First-principles data

ErCoIn5 in P4/mmm
functional: r2SCAN
volume: 21.7 Å³/atom

Li2SrP2 in I4/mmm
functional: LAK
volume: 18.7 Å³/atom

CeMgPt in P-62m
functional: r2SCAN+rVV10
volume: 22.4 Å³/atom
expt.: volume = 22.70 Å³/atom (diffraction)

ScAgGe in P-62m
functional: r2SCAN
volume: 18.4 Å³/atom

ScNi2Si2 in I4/mmm
functional: r2SCAN
volume: 13.7 Å³/atom

Hf3ZrZnGa11 in P4mm
functional: r2SCAN
volume: 16.7 Å³/atom

zinc-blende ZnS
functional: HSEsol
volume: 19.3 Å³/atom
expt.: volume = 19.84 Å³/atom (diffraction)

Ni9O10 in P-1
functional: r2SCAN
volume: 9.3 Å³/atom